At the WC level, the (112̄0) facet of C2 Si1 W1 in R3m, rhombohedral (t_film = 4.6 Å) shows a density of states N(E) averaged over approximately E_F ± 0.2 eV of 0.432 states/eV per atom.
According to PBEsol, antiferrodistortive strontium titanate has an electron effective mass m* of 0.58 mₑ. Experiment gives it an electron mass of 1.5 m_e (single crystal, quantum oscillations).
According to PBEsol, the (001) facet of tetragonal barium peroxide in I4/mmm, tetragonal (t_film = 16.9 Å) has an IP of 4.4 eV.
At the MACE-MPA-0 (machine-learned potential) level, Al1 Lu1 Ni1 Re1 in F4̄3m, cubic shows a formation energy per atom of -0.1 eV atom⁻¹.